DFT results

According to MACE-MPA-0 (machine-learned potential), PdPtNiTe6 [P312] has a formation energy per atom of -0.4 eV atom⁻¹. At the r²SCAN level, URhP2 [P4/nmm] shows a formation energy per atom of -0.9 eV atom⁻¹. According to SCAN+rVV10, Mg2Zr2PdPtIn2 [P-4m2] has a formation energy per atom of -0.7 eV atom⁻¹. At the r²SCAN level, InAl4NAs4 [Imm2] shows a formation energy per atom of -0.6 eV atom⁻¹. According to MACE-MPA-0+D3(BJ) (machine-learned potential), SbAs3Se2Te4 [Pm] has a formation energy per atom of -0.1 eV atom⁻¹. At the LAK level, La2Ag3Al4Ge [P-4m2] (remark: doubtful: it includes the strain energy of another functional's geometry) shows a formation energy per atom of -0.3 eV atom⁻¹. According to GGA-PBEsol, PbZnBiH [P3m1] has a formation energy per atom of 0.2 eV atom⁻¹. At the GGA-PBEsol level, MnCo2Al [P4/mmm] shows a formation energy per atom of -0.3 eV atom⁻¹. Experimentally, MnCo2Al (alloy, Pm-3m) has a formation enthalpy of -110.4 kJ/mol (298 K, high-temperature direct synthesis calorimetry). At the MACE-MPA-0 (machine-learned potential) level, La4VP2Se [P2/m] (remark: not the ground state) shows a formation energy per atom of -1.0 eV atom⁻¹. According to r²SCAN, LaNi [P6_3/mmc] has a formation energy per atom of -0.2 eV atom⁻¹. Experimentally, LaNi (CrB type, Cmcm) has a formation enthalpy of -49.6 kJ/mol. At the SevenNet-l3i5 (machine-learned potential) level, VFeCoRh [Pmmm] shows a formation energy per atom of -0.2 eV atom⁻¹. At the vdW-DF2 level, W3TaS2Se4Te2 [P3m1] (remark: doubtful: it includes the strain energy of another functional's geometry) shows a formation energy per atom of -0.3 eV atom⁻¹. At the DFT-LDA level, HfTi2Te6 [P-31m] (33% unlike-species pairs, P-31m ordering) (remark: doubtful: it includes the strain energy of another functional's geometry) shows a formation energy per atom of -0.7 eV atom⁻¹. At the r²SCAN level, GeSn3 [Pmmn] shows a formation energy per atom of 0.0 eV atom⁻¹. According to RPA@r2SCAN, TaNbIr6 [P-6m2] has a formation energy per atom of -0.7 eV atom⁻¹. According to DFT-LDA, Cr3Fe [Pm-3n] (remark: doubtful) has a formation energy per atom of 0.0 eV atom⁻¹.